Computed values

r²SCAN+rVV10 predicts that NbS2Cl2 (P-1, no. 2) has a cell volume per atom of 22.0 A^3/atom. When NbS2Cl2 (C2/m) is measured, the volume is 21.75 Å³/atom (diffraction).
r2SCAN meta-GGA predicts that Ra4PtGa2 intermetallic (P-3m1, no. 164) has a cell volume per atom of 45.3 A^3/atom.
r2SCAN meta-GGA predicts that VReO6 (P1) has a cell volume per atom of 13.0 A^3/atom.
r2SCAN meta-GGA gives Li3N3Br2 (C2, no. 5) a cell volume per atom of 18.5 A^3/atom.
DFT (PBEsol) predicts that LaRuN2 (lanthanum ruthenium nitride) (P4/mmm, no. 123) has a cell volume per atom of 13.6 A^3/atom.
r²SCAN+rVV10 predicts that TiSn6F16 (titanium tin fluoride) (C2/c, no. 15) has a cell volume per atom of 16.0 A^3/atom.
r²SCAN+rVV10 gives RbCl5 (rubidium chloride) (Fmm2, no. 42) a cell volume per atom of 31.1 A^3/atom.
r2SCAN meta-GGA predicts that LiAuSn intermetallic (Pnma, no. 62) has a cell volume per atom of 20.1 A^3/atom. Measurements on LiAuSn (P63/mmc) find a volume of 19.01 Å³/atom (diffraction).